DFT results

Formula	Space group	System	experiment	Method	Remark	Volume [Å³ per atom]
In4Ga2Sb3As3	P-4m2	-	-	r²SCANh	-	29.3
LaAlO	No. 129	-	-	PET-OMat-S (machine-learned potential)	-	22.6
La$_3$Al$_4$Ge$_2$	No. 12	-	-	HSE06	-	24.0
Lu$_6$Se$_5$	No. 12	-0.8% (001) biaxial strain	-	r²SCAN	-	23.1
BaTi$_2$AlO$_6$	No. 8	[001] axis strained uniaxially by -2%	-	MACE-MPA-0 (machine-learned potential)	-	11.3
Ca$_4$Mn$_3$Zn	No. 25	under 3 GPa	-	PBEsol	-	22.9
Sr$_2$Zn$_2$As$_3$	No. 12	-	volume 23.86 Å³/atom (173 K, diffraction)	PET-OMAD-S (machine-learned potential)	-	23.3
IrBiSe	No. 198	[111] axis strained uniaxially by -1.6%	-	SevenNet-l3i5 (machine-learned potential)	-	21.6
NaSbS$_2$ (sodium metathioantimonite)	No. 123	-	NaSbS2 (P-1): volume 23.95 Å³/atom (diffraction)	r²SCAN	-	21.3
HfSn$_3$S$_6$Te$_2$	No. 156	-	-	r²SCAN+D3(BJ)	-	24.9
Hf$_3$TeS$_5$	No. 157	-	-	r²SCAN+D3(BJ)	doubtful	24.2
Nb2VN3	R32	+0.8% uniaxial strain along [1-100]	-	PET-MAD-S 1.6 (machine-learned potential)	-	10.3
BaCaPb	P4/nmm	-	-	HSE06	-	40.1
Mg$_7$Pb	No. 187	-	-	HSE06	-	23.3
TaSbRh$_6$	No. 123	[110] axis strained uniaxially by -3.6%	-	MACE-MPA-0 (machine-learned potential)	-	14.8
RhBiSe	P213	at 3 GPa	-	r²SCAN	-	20.7
ordered Ge$_{0.9}$Sn$_{0.1}$	No. 82	-0.8% (001) biaxial strain	-	GFN1-xTB (tight binding)	-	24.7
PtNi$_4$	No. 87	+0.8% (001) biaxial strain	-	PBEsol	-	11.5
W$_3$Se$_4$	No. 176	-	-	vdW-DF-cx	-	20.5
FeNi$_3$	No. 139	-	FeNi3 (Pm-3m): volume 11.14 Å³/atom (diffraction)	PBEsol	-	10.6
Hf$_2$Al$_2$C$_3$	No. 12	-	-	PBEsol	-	12.5
C$_9$H$_3$BCl$_4$F$_2$N$_2$	No. 2	-	volume 13.74 Å³/atom (90 K, diffraction)	r²SCAN+D3(BJ)	-	13.6
HfAu$_5$Zn$_4$	No. 123	-	-	r²SCAN	-	16.3
BaHfNb2O8	P-3m1	-	-	r²SCAN	-	18.0
ordered HgGa$_{1.5}$Al$_{0.5}$In	No. 71	-	-	PBEsol	-	21.1
LuMoN$_3$	No. 40	-	-	WC	-	13.9
SnGeSe2	R-3m	-	-	PET-OMAD-S (machine-learned potential)	-	23.8
Ag$_5$Cu$_2$	No. 139	-	-	HSE06	-	16.1
SO$_2$ (sulfurous anhydride)	No. 41	under 0.5 GPa	SO2 (Aea2) at ambient pressure: volume 18.45 Å³/atom (143 K, diffraction)	PET-MAD-S 1.6+D3(BJ) (machine-learned potential)	-	16.9
Ba$_2$OsBiO$_6$	No. 148	-	-	PBEsol	-	15.2
Sc3Cu2Cd	P4/mmm	-	-	r²SCAN+SOC	-	18.5
CoNiB	No. 39	+0.75% (100) biaxial strain	-	PBEsol	-	8.5